First-principles data

With HSE06, we obtain for Ag3AuSe2 (I4132) a calculated E_gap of 1.0 eV. Experimentally, it has a band gap of 0.9 eV (powder, diffuse reflectance).
Calculations on LiClO2 (P4_2/ncm) with HSE06 yield a calculated E_gap of 4.4 eV.
Calculations on InTeI (P21/c) with HSE06+D3 yield a calculated E_gap of 2.4 eV.
Calculations on AgTaO3 (R-3c) with HSE06 yield a calculated E_gap of 3.5 eV.
With r2SCAN, we obtain for Re3Os (P6_3/mmc) a calculated E_gap of 0.0 eV.
Calculations on Mg3In2O6 (C2/m) with HSE06 yield a calculated E_gap of 4.2 eV.
With r2SCAN, we obtain for Na2MgCdF6 (R3) a calculated E_gap of 5.6 eV.
Calculations on Li5PSe4Cl2 (Amm2) with DD-r2SCANH with spin-orbit coupling yield a calculated E_gap of 3.4 eV.
Calculations on Cs2TiGe3O9 (R32) with an optimally tuned hybrid with spin-orbit coupling yield a calculated E_gap of 6.4 eV.
With r2SCAN+rVV10, we obtain for Sr2Pb3In6Te5 (P4/mmm) a calculated E_gap of 0.0 eV.
With G0W0 with spin-orbit coupling, we obtain for K2InAlTe4 (I-42m) a calculated E_gap of 2.5 eV.
With G0W0 from HSE06 with spin-orbit coupling, we obtain for AgPbBiF8 (I-4) (start: HSE06) a calculated E_gap of 3.5 eV.
Calculations on inverse perovskite LiSrF3 with r2SCAN+rVV10 yield a calculated E_gap of 8.1 eV.
With DD-r2SCANH with spin-orbit coupling, we obtain for scheelite-type NaTcO4 a calculated E_gap of 5.6 eV.
Calculations on Mg2TaN3 (C2/m) with HSE06 yield a calculated E_gap of 2.1 eV.
Calculations on BeF2 (I-43m) with r2SCAN+rVV10 yield a calculated E_gap of 9.1 eV.